Q: What does r2SCAN+rVV10 give for Ta6C2NCl6 (space group C2/m)?
A: The E_form is -1.1 eV atom⁻¹.

Q: What does DFT-r2SCAN give for LuRhO3 perovskite?
A: The E_form is -2.4 eV atom⁻¹.
As measured, it has a formation enthalpy of -2.45 eV per atom (at 298 K, by a solid-electrolyte electrochemical cell).

Q: What does DFT-r2SCAN give for Si12O23 (space group C2)?
A: The E_form is -2.9 eV atom⁻¹.

Q: What does DFT-HSE06 give for Rb3LuH6 (space group P2_1/c)?
A: The E_form is -0.3 eV atom⁻¹.

Task: estimate the r2SCAN+rVV10 result for BaW4N5 (space group P4/mmm).
Answer: E_form -0.6 eV atom⁻¹

Q: What does DFT-r2SCAN give for Bi5Ir3Mo12O48 (space group R3)?
A: The E_form is -1.8 eV atom⁻¹.

Task: estimate the DFT-r2SCAN result for CaGdGaHfO6 (space group Pc).
Answer: E_form -3.3 eV atom⁻¹

Task: estimate the r2SCAN+rVV10 result for MgInAsTe (space group Pca21).
Answer: E_form -0.7 eV atom⁻¹

Task: estimate the DFT-r2SCAN result for BaTeS3 (space group Pnma).
Answer: E_form -1.1 eV atom⁻¹

Q: What does DFT-r2SCAN give for Ba12LaLu22AgO48 (space group Pm)?
A: The E_form is -3.4 eV atom⁻¹.

Task: estimate the DFT-r2SCAN result for Pd3Cu3Zn2Al4 (space group P-3m1).
Answer: E_form -0.5 eV atom⁻¹

Task: estimate the DFT-r2SCAN result for RbTi5O8 (space group C2/m).
Answer: E_form -3.0 eV atom⁻¹

Task: estimate the r2SCAN+rVV10 result for Cd3AsCl3 (space group Pm).
Answer: E_form -0.9 eV atom⁻¹

Task: estimate the DFT-r2SCAN result for BaAl2ZrO6 (space group P-1).
Answer: E_form -3.4 eV atom⁻¹

Task: estimate the r2SCAN+rVV10 result for Ca3Zr2Bi3 (space group P6_3/mcm).
Answer: E_form -0.7 eV atom⁻¹

Q: What does r2SCAN+rVV10 give for OsIn2Ga (space group P4_2/mnm)?
A: The E_form is -0.1 eV atom⁻¹.

Q: What does DFT-r2SCAN give for KTlIn6Ga4O16 (space group P2/m)?
A: The E_form is -1.8 eV atom⁻¹.

Q: What does r2SCAN+rVV10 give for CoTe3 (space group Pnnm)?
A: The E_form is -0.1 eV atom⁻¹.

Q: What does r2SCAN+rVV10 give for TlCaSn2N2 (space group P-3m1)?
A: The E_form is -0.4 eV atom⁻¹.

Task: estimate the r2SCAN+rVV10 result for MgS5Cl4 (space group P1).
Answer: E_form -0.7 eV atom⁻¹

Task: estimate the r2SCAN+rVV10 result for AgAlSn2S4 (space group P2_1/c).
Answer: E_form -0.7 eV atom⁻¹

Task: estimate the DFT-r2SCAN result for rock-salt PaN.
Answer: E_form -1.8 eV atom⁻¹

Q: What does DFT-r2SCAN give for Mg5PtV12O36 (space group P-1)?
A: The E_form is -2.5 eV atom⁻¹.

Task: estimate the DFT-r2SCAN result for Zn5I2O12 (space group R3).
Answer: E_form -1.0 eV atom⁻¹

Q: What does DFT-r2SCAN give for Hf11N12 (space group R-3m)?
A: The E_form is -1.8 eV atom⁻¹.

Q: What does r2SCANh give for Ba7NiNb16O48 (space group P1)?
A: The E_form is -3.0 eV atom⁻¹.

Q: What does DFT-r2SCAN give for RbTl3Cr2V2Cl10F2 (space group P1)?
A: The E_form is -1.7 eV atom⁻¹.

Task: estimate the r2SCAN+rVV10 result for Ho3Er3Ta4B20 (space group P6/mmm).
Answer: E_form -0.8 eV atom⁻¹

Q: What does DFT-r2SCAN give for TlV5S10 (space group Cm)?
A: The E_form is -1.0 eV atom⁻¹.

Q: What does DFT-r2SCAN give for K2Ca9Ni6Ru18P24 (space group P4mm)?
A: The E_form is -0.9 eV atom⁻¹.

Q: What does DFT-r2SCAN give for TiW4C5 (space group R-3m)?
A: The E_form is -0.3 eV atom⁻¹.

Task: estimate the DFT-r2SCAN result for Ba4Pb2CuTi4TaNb2O22 (space group P4/mmm).
Answer: E_form -2.9 eV atom⁻¹